Crystal & Space group & System & measured & Theory & Result \\
\hline
LuMoO$_{4}$Cl & P-1 & - & - & AM05 & computed lowest direct bandgap 3.248 eV \\
Zr$_{3}$PtSe$_{8}$ & P-3m1 & - & - & r²SCAN+rVV10 & computed lowest direct bandgap 1.008 eV \\
Al$_{2}$BP$_{3}$ & P3m1 & +1% uniaxial strain along [0001] & - & GW (G0W0 from HSE06) & computed lowest direct bandgap 2.485 eV \\
Mg$_{2}$ZnO$_{3}$ & I4/mmm & +1.2% uniaxial strain along [110] & - & HSE06 & computed lowest direct bandgap 5.118 eV \\
ordered Sn$_{0.125}$Si$_{0.875}$ & P-4m2 & -0.5% biaxial strain in the (001) plane & - & rVV10 & computed lowest direct bandgap 0.413 eV \\
CsBa$_{2}$O$_{6}$At & R-3 & - & - & BEEF-vdW & computed lowest direct bandgap 1.529 eV \\
ordered Ga$_{0.25}$Al$_{0.75}$N & C2/m & -1.5% biaxial strain in the (001) plane & Ga0.25Al0.75N (alloy, wurtzite, P63mc): band gap 5.25 eV (film, 300 K, deep-UV photoluminescence) & HSE06 & computed lowest direct bandgap 5.350 eV \\
K$_{2}$ThCu$_{2}$S$_{4}$ & C2/m & +1.5% biaxial strain in the (100) plane & unstrained K2ThCu2S4 (C2/m): band gap 2.17 eV (optical measurement) & TM & computed lowest direct bandgap 1.201 eV \\
Ga$_{2}$Al$_{2}$PAs$_{3}$ & R3m & - & - & PBEsol & computed lowest direct bandgap 1.107 eV \\
iron trigallide & P4$_{2}$/mnm & - & - & HSE06 & computed lowest direct bandgap 1.581 eV \\
RbNaZnO$_{2}$ & C2/c & - & - & DD-r²SCANH & computed lowest direct bandgap 4.994 eV \\
RbBe$_{2}$F$_{5}$ & C2 & +2.25% shear strain between [001] and [010] & - & LDA & computed lowest direct bandgap 6.908 eV \\
AlBiO$_{4}$ & Cmmm & - & - & r²SCAN0 & computed lowest direct bandgap 2.438 eV \\
CH3Cl & Cmc21 & at 1.5 GPa & - & HSE06+D3 & computed lowest direct bandgap 7.410 eV \\
Rb$_{3}$YCl$_{6}$ & R-3 & - & - & HISS & computed lowest direct bandgap 7.270 eV; G$_{Hill}$ 5.62 GPa; Hill Young's modulus E$_{H}$ 14.90 GPa; C11 26.02 GPa; C12 13.59 GPa; C13 9.04 GPa \\
ordered CaS$_{0.25}$Se$_{0.75}$ & Cmmm & - & - & B3PW91 & computed lowest direct bandgap 3.462 eV \\